Simulation summary

Compound & Space group & Case & Method & Remark & Result & experimental value \\
\hline
SiO2 & Cc & at 3 GPa & r2SCAN & - & computed smallest direct gap 6.592 eV & SiO2 (P42/mnm) at ambient pressure: optical gap = 8.75 eV (single crystal, 290 K, optical absorption threshold) \\
MgZn2Se3 & I-4m2 & - & WC & - & shear modulus (Hill average) 19.45 GPa; Young's modulus (Hill average) 52.29 GPa; elastic constant C11 89.26 GPa; elastic constant C12 30.59 GPa; elastic constant C13 47.75 GPa & - \\
TiAgCuAl & P4mm & - & EAM (force field) & - & bulk modulus 102 GPa & - \\
AuCuSn2 & P-3m1 & - & PBE & - & formation energy -0.12 eV per atom & - \\
hexagonal close-packed Ti & - & - & PBEsol & - & lattice constant a 2.901 Å; lattice constant c 4.590 Å; density 4.752 g/cm³; mean distance to the nearest neighbour 2.841 Å; shortest distance from Ti to another atom 2.841 Å & a = 2.95, c = 4.7 Å (hcp (A3)), density = 4.51 g/cm³ (hex) \\
A-type La2O3 & - & -1.2% uniaxial strain along [0001] & WC & doubtful & hole mass (harmonic mean over directions) 1.764 m_e & - \\
WSiN2 & P3m1 & - & PET-OMAD-S (machine-learned potential) & - & lowest optical phonon at the zone centre (negative if imaginary) 152.4 cm⁻¹ & - \\
KSnP & P63mc & - & LDA & - & computed smallest direct gap 0.945 eV & - \\
Zr3TaC4 & Pm-3m & - & PBE & - & volume 12.5 Å³ per atom & - \\
KNa3I4 & Pm-3m & - & PBEsol & - & longitudinal speed of sound in a polycrystal 2.708 km/s; transverse speed of sound in a polycrystal 1.494 km/s; elastic Debye temperature 150.6 K & - \\
BeZn2S2Se & P3m1 & +3% biaxial strain in the (0001) plane & GW (G0W0@LDA) & - & computed band gap 2.85 eV & - \\
Hf3AlB8 & P6/mmm & - & PBEsol & - & formation energy -0.78 eV per atom & - \\
La2PTe & P4/mmm & - & PBEsol & doubtful & density of states within about 0.4 eV of the Fermi level 0.418 states/eV per atom & - \\
tetragonal ZrH2 & - & -2.4% uniaxial strain along [100] & PBEsol & - & electron-phonon coupling constant λ 0.228; electrons' mean free path at 300 K 12.33 nm & - \\
rhombohedral GeTe & - & +2% biaxial strain in the (11-20) plane & PBEsol & - & longitudinal speed of sound in a polycrystal 3.456 km/s; transverse speed of sound in a polycrystal 2.132 km/s; elastic Debye temperature 233.4 K & unstrained GeTe (R3m): longitudinal speed of sound = 3.3 km/s (polycrystal, resonant ultrasound spectroscopy), transverse speed of sound = 1.74 km/s (polycrystal, 300 K, resonant ultrasound); unstrained GeTe (trigonal, distorted NaCl, R3m): Debye temperature = 205 K (calorimetric, three-dimensional Debye fit, 50 K to room temperature) \\
hexagonal Li3Sb & P63/mmc & - & PBE & - & volume 19.8 Å³ per atom & volume = 19.88 Å³/atom (diffraction) \\
VNbCN & P3m1 & - & AM05 & - & volume 9.6 Å³ per atom & - \\
anti-CdI2-type Ag2O & - & - & r2SCAN & - & density of states within about 0.2 eV of the Fermi level 0.587 states/eV per atom; mean Fermi velocity 3.748 10⁵ m/s; Drude plasma energy (mean over directions) 4.570 eV; Drude plasma energy (in the basal plane) 4.540 eV; Drude plasma energy (along c) 4.631 eV; resistivity times mean free path, ρλ (mean over directions) 11.31 10⁻¹⁶ Ω m² & - \\
InAlN2 & P3m1 & - & PBEsol & - & transverse speed of sound in a polycrystal 3.726 km/s; elastic Debye temperature 527.9 K & - \\
NaCuSi & P63/mmc & - & PET-MAD-S 1.6 (machine-learned potential) & - & bulk modulus 45 GPa & - \\
A15 V3Ir & - & - & PET-OMAD-S (machine-learned potential) & without LO-TO splitting & highest zone-center phonon 314 cm⁻¹ & - \\
ScGaN2 & P3m1 & +3% biaxial strain in the (0001) plane & GLLB-SC & - & computed smallest direct gap 2.724 eV & - \\
wurtzite MgSe & P63mc & - & GW (G0W0@PBEsol) & - & computed smallest direct gap 3.991 eV & MgSe (zinc blende, F-43m): band gap = 4.05 eV (300 K) \\
face-centered cubic Ir & - & - & PBEsol & - & density of states within about 0.2 eV of the Fermi level 0.895 states/eV per atom; mean Fermi velocity 8.023 10⁵ m/s; Drude plasma energy (mean over directions) 10.74 eV; resistivity times mean free path, ρλ (mean over directions) 3.673 10⁻¹⁶ Ω m² & Ir (Fm-3m): product of resistivity and mean free path = 3.8 10⁻¹⁶ Ω m² (film, 295 K, by Fuchs' model, Fuchs-Sondheimer fit of resistivity against thickness) \\
anti-NiAs-type NbN & - & -1% biaxial strain in the (0001) plane & r2SCAN & - & density of states within about 0.2 eV of the Fermi level 0.166 states/eV per atom; mean Fermi velocity 4.491 10⁵ m/s; Drude plasma energy (mean over directions) 2.991 eV; Drude plasma energy (in the basal plane) 2.819 eV; Drude plasma energy (along c) 3.309 eV; resistivity times mean free path, ρλ (mean over directions) 26.67 10⁻¹⁶ Ω m² & NbN (Fm-3m): plasma energy = 8.89 eV (film, Drude-Lorentz fit to a published dielectric function), plasma energy = 9.15 eV (film, Drude-Lorentz fit to a published dielectric function) \\
ScAu2 & I4/mmm & - & LDA & - & volume 17.5 Å³ per atom & - \\
Cu3Rh & Pm-3m & - & WC & - & density of states within about 0.4 eV of the Fermi level 0.811 states/eV per atom & - \\
6H-SiC & - & +1.5% uniaxial strain along [0001] & PBEsol & - & hole mass (harmonic mean over directions) 0.703 m_e; energy relative to the unstrained cell 3.678 meV/atom; uniaxial stress, positive in tension 7.817 GPa & unstrained SiC (6H, P63mc): hole mass = 1 m_e \\
EuGe2-type CaSi2 & - & - & PBEsol & - & resistivity from phonons at 300 K (in the basal plane) 18.36 μΩ cm; resistivity from phonons at 300 K (along c) 32.95 μΩ cm; electron-phonon coupling constant λ 0.224; electrons' mean free path at 300 K 16.04 nm & CaSi2 (6-layer polytype, R-3m): resistivity = 63 μΩ cm (single crystal, 295 K), resistivity = 56 μΩ cm (single crystal, 295 K) \\
2H-CuGaO2 & - & - & rev-vdW-DF2 & - & volume 11.4 Å³ per atom & CuGaO2 (R-3m): volume = 11.32 Å³/atom (diffraction) \\
CuAl3 & I4/mmm & - & AM05 & - & density of states within about 0.2 eV of the Fermi level 0.344 states/eV per atom; mean Fermi velocity 12.65 10⁵ m/s & - \\
Mg3PbSe4 & Pm-3m & - & PBEsol & - & volume 22.9 Å³ per atom & - \\